Calculated properties

Crystal; Space group; Case; Method; Result; experimental value
lacunar spinel GaNb4Se8; -; (3 1 1) surface; r2SCAN meta-GGA; surface formation energy 0.47 J m-2; -
GeS2Sc4; Cmcm; -; r2SCAN+rVV10; "calculated density 3.90 g/cm³; energy relative to the most stable decomposition products 30 meV per atom; cohesion energy 5.43 eV atom⁻¹; electronic density of states at the Fermi level N(EF) 0.64 per eV per atom"; -
FeCo4; I4/m; -; phonons alone in PBEsol, with the spins held in order, at 300 K; "electron MFP for e-ph scattering ℓe-ph(300 K) 43.6 nm; phonon-limited electrical resistivity at 300 K 3.44 μΩ cm"; -
Rb2Zn3O4; C2/c; -; Boltzmann equation in r2SCAN; "off-diagonal fraction κOD/κL at 300 K (BTE, r2SCAN) 11.49 %; ratio of κL in the most conductive direction to that in the least conductive at 300 K (Boltzmann transport, r²SCAN) 1.50; smallest principal value of the lattice thermal conductivity tensor at 300 K calculated with the r²SCAN functional 2.08 W/(m K); r2SCAN Boltzmann-equation mean phonon linewidth relative to frequency at 300 K 2.59 %; isotropic average of the lattice thermal conductivity tensor at 300 K (Boltzmann transport, r2SCAN meta-GGA) 2.47 W/(m K)"; -
Ca5HSn3; I4/mcm; -; r2SCAN meta-GGA; bulk modulus B0 40 GPa; -
Si6TiW2; C222; (2 0 1) surface; r2SCAN meta-GGA; WF 4.46 eV; -
Ba2MnTe3; Pnma; (101) surface; r2SCAN meta-GGA; surface formation energy 0.38 J m-2; -
Ca5Si3; I4/mcm; -; r2SCAN meta-GGA; magnetization M 0.00 μB/atom; -
Rb2S7Sb4; P-1; -; r2SCAN with independent particles and HSE06's gap, where absorption reaches 1 per μm; absorption onset (α = 1 μm⁻¹) 2.78 eV; -
S2Sb4Se; R-3m; -; r2SCAN+rVV10; magnetization M 0.00 μB/atom; -
S3TiV; R-3; -; r2SCAN meta-GGA; magnetization M 0.00 μB/atom; -
chromium sulfide bromide (CrSBr); F-43m; -; r2SCAN meta-GGA; "max. atomic moment 2.82 μ_B; magnetic polarization J 0.52 T; energetic preference for ferromagnetism over the lowest-lying alternative ordering 2 meV per magnetic atom"; "CrSBr (orthorhombic FeOCl-type, Pmmn): ordered moment 3.09 μB (for Cr, 1.8 K, neutron powder diffraction); CrSBr (orthorhombic layered van der Waals, Pmmn): saturation moment per atom 0.9167 μB (single crystal, in a saturating field, magnetization)"
N2SeTh2; P-3m1; -; r2SCAN meta-GGA; formation energy per atom -2.20 eV atom⁻¹; -
C2Gd2Re; Pnma; -; r2SCAN+rVV10; cell volume per atom 16.9 Å3/atom; -
rubidium lanthanum tungstate (RbLaW2O8); C2/m; -; HSE06 hybrid DFT; "computed lowest direct bandgap 5.29 eV; computed band gap including spin-orbit coupling 5.21 eV; calculated density 6.77 g/cm³; energy relative to the most stable decomposition products -28 meV per atom"; -
CuGa5Te8; P-42m; -; r2SCAN+rVV10; "aa component of the lattice thermal conductivity tensor at 300 K (BTE with r2SCAN force constants) 5.10 W/(m K); lattice thermal conductivity along the b axis at 300 K (BTE, r2SCAN) 5.10 W/(m K); c-axis lattice thermal conductivity at 300 K from the Boltzmann transport equation with r2SCAN 3.94 W/(m K); phonon mean free path at which the normalized cumulative κL reaches 0.5 (BTE with r2SCAN, T = 300 K) 73.3 nm; isotope-pure κph at T = 300 K, averaged over directions (BTE, r2SCAN) 4.81 W/(m K); 4-phonon to total scattering rate ratio for heat-carrying modes (phonon BTE, r2SCAN, 300 K) 8.8 %"; -